Within HSE03, tetragonal Cu1 Mg2 Sc2 in #139 (remark: without LO-TO splitting) is found to have a highest phonon wavenumber at q = 0 (without LO–TO splitting) of 266 1/cm.
hexagonal zinc germanium nitride in #194 was studied in r2SCAN (remark: without LO-TO splitting), where its highest phonon wavenumber at q = 0 (without LO–TO splitting) equals 986 1/cm. As measured, ZnGeN2 (Pna21) has a highest zone-centre phonon of 785.9 cm⁻¹ (single crystal, polarized micro-Raman).
cubic Mo1 V1 Zr2 in #225 was studied in AM05 (remark: not the ground state; without LO-TO splitting), where its highest phonon wavenumber at q = 0 (without LO–TO splitting) equals 221 1/cm.
Within PET-MAD-S 1.6 (machine-learned potential), orthorhombic Mo1 Ti3 in #71 (remark: without LO-TO splitting) is found to have a highest phonon wavenumber at q = 0 (without LO–TO splitting) of 281 1/cm.